Computed values

Calculations on orthorhombic CsRbNa2Ti2O6 (space group Amm2) (+3.6% uniaxial strain parallel to [100]) with PBEsol yield a lowest optical phonon at the zone centre (negative if imaginary) of 37.99 cm⁻¹, a mean electronic relative permittivity of 3.562 and a long-wavelength refractive index (mean over directions) of 1.887. Calculations on hexagonal Zr4GaN2S (space group P-6m2) with AM05 yield a density of states within about 0.2 eV of the Fermi level of 0.384 states/eV per atom. Calculations on TiNb4 (space group R-3m) with OFR2 yield a calculated band gap of 0.00 eV. With LDA, we obtain for cubic Li3Ga (space group Fm-3m) (biaxial ε_∥ = -1.2%, (110) plane) a lowest optical phonon at the zone centre (negative if imaginary) of 225.1 cm⁻¹. With PBEsol, we obtain for Ge9Si (space group R3m) a volume of 22.5 Å³/atom. Calculations on Sr2PdAg (space group R3m) with PBEsol yield a volume of 33.9 Å³/atom. Calculations on Zr3AgAu5Al3 (space group Imm2) with N12 yield a volume of 17.9 Å³/atom. Calculations on monoclinic Pd3PtGe4 (space group Pm) with PET-MAD-S 1.6 (machine-learned potential) yield an energy of formation of -0.44 eV/atom. With HSE06+D3, we obtain for monoclinic ScSBr (space group C2/m) (remark: without LO-TO splitting) a top optical phonon of 345 cm-1. With r²SCAN, we obtain for rhombohedral BaMgSe2O6 (space group R-3) a hole mass (harmonic mean over directions) of 3.494 m_e. Calculations on hexagonal W3MoC4 (space group P-6m2) with HISS yield a calculated band gap of 0.00 eV. Calculations on Y2CBr2 (space group R-3m) (+1.2% shear strain between [11-20] and [0001]) with r2SCAN+rVV10 yield an energy relative to the unstrained cell of 0.109 meV/atom and a shear stress of 0.122 GPa. Calculations on tetragonal AgCuIn2Te4 (space group I-42m) (+2% (001) biaxial strain, out-of-plane dimension fixed) with r²SCAN yield a mean distance to the nearest neighbour of 2.703 Å, a shortest distance from Cu to its first shell of neighbours of 2.613 Å and a longest distance from Cu to its first shell of neighbours of 2.613 Å. With PET-OMat-S (machine-learned potential), we obtain for tetragonal HfFeNiSi2 (space group I-4m2) a lowest optical phonon at the zone centre (negative if imaginary) of 125.1 cm⁻¹. With HISS, we obtain for tetragonal Cu2HgSnS4 (space group I-4) a calculated band gap of 1.06 eV. Experimentally, Cu2HgSnS4 (I-42m) has a band gap of 0.9 eV (powder, diffuse reflectance). With PBEsol, we obtain for orthorhombic Ti3V (space group Cmcm) (remark: doubtful) an electron-phonon coupling constant λ of 0.971 and an electrons' mean free path at 300 K of 1.135 nm. With PET-OMat-S+D3(BJ) (machine-learned potential), we obtain for BCl3 (space group P63/m) (at 4 GPa) a volume of 20.2 Å³/atom. In experiments on BCl3 (P63/m) at ambient pressure, the volume is 26.21 Å³/atom (diffraction). Calculations on baddeleyite TiO2 with HSE06 yield a calculated smallest direct gap of 4.043 eV. Measurements on TiO2 (anatase, I41/amd) find a smallest direct gap of 3.5 eV. Calculations on CuHg2GaTe4 (space group I-42m) with HSE06 yield a volume of 31.3 Å³/atom. With PBEsol+DMFT, we obtain for Sr2Fe2OS2F2 (space group I4/mmm) a largest lasting moment of a d shell in the paramagnet of 3.790 μB and a largest instantaneous moment of a d shell of 3.819 μB. Calculations on CsRbO2Cl (space group Cm) with HSE06 yield a calculated band gap of 0.00 eV. With SevenNet-0 (machine-learned potential), we obtain for Pb4ZnS5 (space group I-4m2) (remark: without LO-TO splitting) a top optical phonon of 235 cm-1. With HSE06, we obtain for trigonal MgScTa (space group P3m1) an energy of formation of 0.13 eV/atom. With r2SCAN+rVV10, we obtain for Ti4TaAg3 (space group P4/mmm) a calculated band gap of 0.00 eV.